Simulation summary

PBE0 gives the cesium rubidium gold fluoride CsRb2AuF4 [Imm2] a calculated energy gap of 3.5 eV.

PBEsol0 gives SrB2C2 [I4/mcm] a calculated energy gap of 1.4 eV.

HSE12 gives the Zr-Cu-Ni-Ga compound ZrCu2Ni2Ga [Imm2] (biaxial ε_∥ = -0.5%, (001) plane) a calculated energy gap of 0.0 eV.

HSE06 predicts that Mo3Ru4Al [Cmmm] has a calculated energy gap of 0.0 eV.

HSE06 gives Sr2Zn2In2Al3Ga [C2] a calculated energy gap of 0.0 eV.

DD-RSH-CAM gives Sr6ZrO8 [Fm-3m] (at 6 GPa) a calculated energy gap of 7.0 eV.

HSE06 gives Hf2SnPtS8 [C2/m] a calculated energy gap of 1.5 eV.

HSE06 predicts that the Ti-Mo-Ni-Pt compound Ti8Mo2NiPt [I4/mmm] (biaxial ε_∥ = +1.5%, (100) plane) has a calculated energy gap of 0.0 eV.

HSE06 predicts that anatase (titanium dioxide) (biaxial ε_∥ = -1%, (100) plane) has a calculated energy gap of 3.6 eV. As measured, unstrained TiO2 (I41/amd) has a band gap of 3.4 eV.

evGW0@r2SCAN gives the rubidium cesium telluride RbCsTe [P4/nmm] a calculated energy gap of 3.3 eV.

RS-DDH predicts that AlPS4 (aluminum thiophosphate) [I222] has a calculated energy gap of 4.2 eV.

PBEsol predicts that quartz (silica) [P3_221] (sheared by +4.5% between the [1-100] and [0001] axes) has a calculated energy gap of 5.7 eV. In experiments on unstrained SiO2 (quartz, P3121), the band gap is 9.0 eV (approximate).